Calculated properties

GW (G0W0@PBE) predicts that the indium gallium phosphide In₂GaP₃ [P3m1] (+2.4% [11̄00]/[112̄0] shear strain) has a calculated bandgap of 1.08 eV.
LDA predicts that MnFeNi₆ intermetallic [P4/mmm] (ε_biax = -2.4% in the (001) plane) has an electronic density of states near the Fermi level (within about 0.2 eV) of 0.902 states/eV per atom, a spin polarization near the Fermi level of -15.14 % and a maximum spin magnetic moment on a single atom of 2.853 μ_B.
GW (G0W0@PBE) gives zinc-blende GaN [F-43m] (at 3 GPa) a calculated bandgap of 2.59 eV. Measurements on GaN (zincblende, F-43m) at ambient pressure find a band gap of 3.3 eV (0 K, direct).
PBE gives YIn2GaO6 [P-6m2] an incompressibility of 142 GPa.
PBEsol gives β-quartz SiO₂ (ε_biax = -1% in the (101̄0) plane) a cell volume per atom of 13.7 Å3/atom. Experiment gives unstrained SiO2 (P6222) a volume of 13.23 Å³/atom (diffraction).
PBEsol predicts that Sr2PbSnO6 [P4/mmm] has a theoretical density of 6.942 g/cc, a mean distance to the closest neighbouring atom of 2.218 Å, a unit cell dimension a of 4.147 Å, a unit-cell edge length c of 8.306 Å and an average nearest-neighbor distance at the 6-coordinate Pb site of 2.096 Å.
PBE gives the scandium copper indium oxide ScCu₃In₂O₆ [C2/m] (-0.75% axial strain in the [100] direction) (remark: doubtful) a mh* (harmonic average over directions) of 3.436 m0.
PBEsol gives cubic Laves phase Al₂Lu [Fd3̄m] (ε_biax = -0.75% in the (001) plane) an electronic density of states near the Fermi level (within about 0.2 eV) of 0.588 states/eV per atom.
PBEsol gives the indium silver sulfide InAgS [Pmmm] (P = 15 GPa) a theoretical density of 7.225 g/cc, a mean distance to the closest neighbouring atom of 2.448 Å and an average nearest-neighbor distance at the 4-coordinate S site of 2.383 Å.
LDA gives alpha-MgSO₄ (uniaxial strain ∥ [010]: -2.25%, transverse dimensions constant) a mh* (harmonic average over directions) of 1.897 m0.
r2SCAN predicts that Ba2TiMoO6 [Fm-3m] has a cell volume per atom of 13.0 Å3/atom.
PBEsol predicts that the scandium indium niobium oxide ScInNb₂O₈ [P2] has a calculated minimum direct band gap of 3.380 eV.
r2SCAN+rVV10 gives InAgAsCl [P3m1] (ε_biax = +1% in the (0001) plane) a cell volume per atom of 27.9 Å3/atom.
PBE gives a sheet of Ge2PBr (+1.2% uniaxial strain along a shortest lattice vector) a calculated minimum direct band gap of 1.193 eV.
r2SCAN+D3(BJ) gives InBBi₂ [R3m] an electronic density of states near the Fermi level (within about 0.2 eV) of 0.492 states/eV per atom and a mean magnitude of the group velocity on the Fermi surface of 6.669 10⁵ m/s.
LDA predicts that Be₃Cu intermetallic [C2/m] has an electronic density of states near the Fermi level (within about 0.2 eV) of 0.157 states/eV per atom.